DFT results

DFT-PBE predicts that Y2GeSiO7 (space group Cm, No. 8) (uniaxial [001] strain of -0.5%) has a total energy per atom referenced to zero strain of 0.146 meV per atom and an applied uniaxial stress (σ > 0 for tension) of -0.539 GPa. DFT-PBEsol gives PtIrGe2 (space group Pmc2_1, No. 26) (+0.8% (001) biaxial strain) a D(E) averaged from about 0.2 eV below to about 0.2 eV above E_F of 0.161 states/eV per atom, a total energy per atom referenced to zero strain of 1.670 meV per atom and an average of the two in-plane principal stresses (tension taken as positive) of 2.235 GPa. DFT (r2SCAN) gives CdO (cadmium oxide) (space group Fm-3m, No. 225) a volume per atom of 13 Å3/atom. Experimentally, it has a volume of 12.95 Å³/atom (diffraction). DFT (LDA) predicts that BaSrZr2O6 (space group P4/mmm) has a volume per atom of 14 Å3/atom. DFT-PBEsol predicts that CoAg3Cu2Sn6 (space group P-3m1, No. 164) (uniaxial [11-20] strain of +3%) has a D(E) averaged from about 0.4 eV below to about 0.4 eV above E_F of 0.465 states/eV per atom, a total energy per atom referenced to zero strain of 2.847 meV per atom and an applied uniaxial stress (σ > 0 for tension) of 1.689 GPa. DFT-PBE predicts that InGaNAs (space group P3m1) has a ρ of 5.747 g/cm³, a ⟨d_NN⟩ of 2.268 Å, a unit-cell parameter a of 3.755 Å, a unit cell dimension c of 12.94 Å and an average nearest-neighbor distance at the 4-coordinate N site of 2.177 Å. EAM (force field) gives Cu5Al3 (space group P-6m2) an elastic constant C44 of 11.29 GPa, a polycrystalline Poisson's ratio ν (Hill average) of 0.441, a longitudinal acoustic velocity (polycrystalline average) of 4.606 km s⁻¹, an isotropic aggregate V_S of 1.501 km s⁻¹ and a Θ_D (elastic) of 208.4 K. DFT-PBE predicts that Sn2ZnSeTe2 (space group P3m1, No. 156) (remark: doubtful: the cell is unstable against strain in DFT) has an elastic constant C11 of 2.00 GPa, an elastic constant C12 of 74.70 GPa, an elastic constant C13 of 7.19 GPa, an elastic constant C33 of 14.03 GPa and an elastic constant C44 of -71.18 GPa. DFT-PBEsol gives Ru2CoNiSi8 (space group Cm, No. 8) (uniaxial [001] strain of -1%) a D(E) averaged from about 0.4 eV below to about 0.4 eV above E_F of 0.297 states/eV per atom, a total energy per atom referenced to zero strain of 0.763 meV per atom and an applied uniaxial stress (σ > 0 for tension) of -1.843 GPa. DFT (r2SCAN) predicts that ordered CdSe0.25Te0.75 (space group Pmm2, No. 25) (-1.5% (100) biaxial strain) has a volume per atom of 33 Å3/atom. DFT-PBEsol gives ordered PtSi0.5Ge0.5 (space group Pmc2_1, No. 26) (uniaxial [100] strain of +0.75%) a D(E) averaged from about 0.2 eV below to about 0.2 eV above E_F of 0.232 states/eV per atom. PBE+D3 gives GaAl2As3 (space group P3m1, No. 156) (at the lattice parameters of GaAl2P3) a calculated electronic band gap of 1.2 eV. DFT-PBEsol predicts that CoSiC (space group F-43m, No. 216) has a volume per atom of 10 Å3/atom. PBE+D3(BJ) predicts that MoTaS4 (space group P-6m2, No. 187) (under 1 GPa) has a unit-cell parameter a of 3.217 Å, a unit cell dimension c of 11.85 Å, a ρ of 6.332 g/cm³, a ⟨d_NN⟩ of 2.430 Å and an average nearest-neighbor distance at the 6-coordinate Ta site of 2.448 Å. DFT (LDA) predicts that InAl3Sb4 (space group R3m) (remark: without LO-TO splitting) has a highest phonon wavenumber at q = 0 (without LO–TO splitting) of 326 1/cm. PBE+D3(BJ) gives Janus SnSSe a calculated minimum direct band gap of 1.240 eV.